At the r2SCAN+rVV10 with HSE06 band edges level, Se(10-10) (P3121)/MgGeP2(110) (I-42d) shows a valence band discontinuity ΔEv (positive if higher in Se) of 0.46 eV and a conduction band discontinuity ΔEc (positive if higher in Se) of -0.05 eV.
According to r2SCAN+rVV10, RuAl(110)/1L ZrNCl has a work per unit area to rigidly separate the interface of 0.370 J m⁻², an interfacial spacing of 3.105 angstrom, a work function Φ of the contact of 4.831 eV and a vacuum level shift on adding the 2D layer of -0.106 eV.
At the r2SCAN with HSE06 band edges level, Zr2Ga on BeTe(110) (remark: this method failed its lab check) shows an electron injection barrier of 1.17 eV and a hole injection barrier of 1.24 eV.
According to r2SCAN+rVV10 with HSE06 band edges, the TiN(001)/KBr(110) interface has an electron injection barrier of 1.36 eV.
According to r2SCAN+rVV10, bilayer HfGeTe has a kn of 35.7 GPa/nm, a ks of 35.2 GPa/nm and a vdW gap between facing atomic planes of 3.029 angstrom.
At the r2SCAN with HSE06 band edges level, Nb3Ir on 3C-SiC(110) (remark: this method failed its lab check) shows an electron injection barrier of 0.15 eV and a hole injection barrier of 2.07 eV.
According to HSE06+SOC, In0.8125Al0.0625Ga0.125P/In0.75Ga0.25As0.875P0.125 on InP(001) has a conduction band discontinuity ΔEc (positive if higher in In0.75Ga0.25As0.875P0.125) of -0.465 eV, a valence band discontinuity ΔEv (positive if higher in In0.8125Al0.0625Ga0.125P) of -0.418 eV, a calculated energy gap of In0.8125Al0.0625Ga0.125P of 1.448 eV and a calculated energy gap of In0.75Ga0.25As0.875P0.125 of 0.565 eV.
At the r2SCAN+rVV10 level, P212121 ZnO2H2(010) on P-3m1 HfS2(0001) shows an interfacial work of separation of 0.31 J m⁻², a minimum atom–atom distance between film and substrate of 2.63 angstrom and an interfacial dipole of 0.73 eV.
At the r2SCAN+rVV10 level, Tl(10-10) (P63/mmc) grown on TiAl(110) (P4/mmm) shows an interfacial work of separation of 1.55 J m⁻², a minimum atom–atom distance between film and substrate of 2.92 angstrom and a Φ(Tl) − Φ(TiAl) of -0.61 eV.
According to DFT-r2SCAN, the interface between PdIn and GaAs(001) has a specific interface energy γi of 0.91 J m⁻².
According to DFT-r2SCAN, a largely disordered LaPt electrode on a-ZrO2, with 7 interfacial O atoms per nm² (remark: a learned potential made the glass) has a Φm,vac (separated metal slab) of 3.242 eV.
According to r2SCAN with HSE06 band edges, the interface between Nb2Se3 and ZnO(10-10) (remark: this method failed its lab check) has an electron injection barrier of -0.03 eV and a hole injection barrier of 2.53 eV.
At the r2SCAN+rVV10 level, PdCoO2(01-12) (R-3m) grown on MgGeP2(101) (I-42d) (remark: this method failed a lab check: work of separation) shows an interfacial work of separation of 1.83 J m⁻².
At the r2SCAN+rVV10 with HSE06 band edges level, ZrSe3(001) (P21/m)/InSb(110) (F-43m) shows a valence band discontinuity ΔEv (positive if higher in ZrSe3) of -0.13 eV and a conduction band discontinuity ΔEc (positive if higher in ZrSe3) of 0.73 eV.
According to r2SCAN+rVV10, F-43m GaAs(100) on R-3m CaCN2(01-12) has an interfacial work of separation of 0.70 J m⁻², a minimum atom–atom distance between film and substrate of 2.11 angstrom and an interfacial dipole of 1.49 eV.
According to r2SCAN+rVV10 with HSE06 band edges, Cmcm ScSi(010) on P-43m Cu3NbS4(110) (remark: this method failed a lab check: a barrier's change between two metals on one substrate) has an electron injection barrier of 0.94 eV and a hole injection barrier of 1.64 eV.
At the r2SCAN+rVV10 level, SrSn(010) (Cmcm) grown on AlWO4(20-1) (C2/m) shows a minimum atom–atom distance between film and substrate of 2.30 angstrom and an interfacial dipole of -2.81 eV.
At the r2SCAN+rVV10 level, InTe(111) (Fm-3m) grown on Sr3GaN3(0001) (P63/m) shows a minimum atom–atom distance between film and substrate of 2.18 angstrom and an interfacial dipole of 1.64 eV.
According to DFT-r2SCAN, an a-SiO2/mostly crystalline HfO2 interface with a 50/50 Ba/Ta mixed-oxide layer (remark: a learned potential made the glass) has a ΔVth of -0.731 V, a thickness gain of 3.189 angstrom and an energy relative to the crystalline oxide, normalised per cation of -0.919 eV.
According to r2SCAN+rVV10, PtTe(0001) (R-3m) grown on Ni3Sn4(20-1) (C2/m) has an interfacial work of separation of 1.10 J m⁻², a minimum atom–atom distance between film and substrate of 2.54 angstrom and a Φ(PtTe) − Φ(Ni3Sn4) of 0.38 eV.
According to r2SCAN with HSE06 band edges, MnSi on InGaP2(110) (remark: this method failed a lab check: a barrier's change between two contacts on one III–V crystal; this method failed a lab check: a barrier's change between two nitrides or other such compounds on Si or Ge) has an electron injection barrier of 0.75 eV and a hole injection barrier of 0.98 eV.
According to dielectric-dependent hybrid r2SCAN, GaSb in F-43m has a calculated band gap with SOC of 0.60 eV. Experiment gives GaSb (F-43m) a band gap of 0.81 eV (zincblende, 4 K).
At the DFT-r2SCAN level, the interface between Zr2Ag and O-terminated diamond(001) shows a specific interface energy γi of -5.49 J m⁻².
According to r2SCAN+rVV10, P-6m2 WC(11-20) on R-3c Ga2O3(0001) (remark: this method failed a lab check: work of separation) has an interfacial work of separation of 2.05 J m⁻².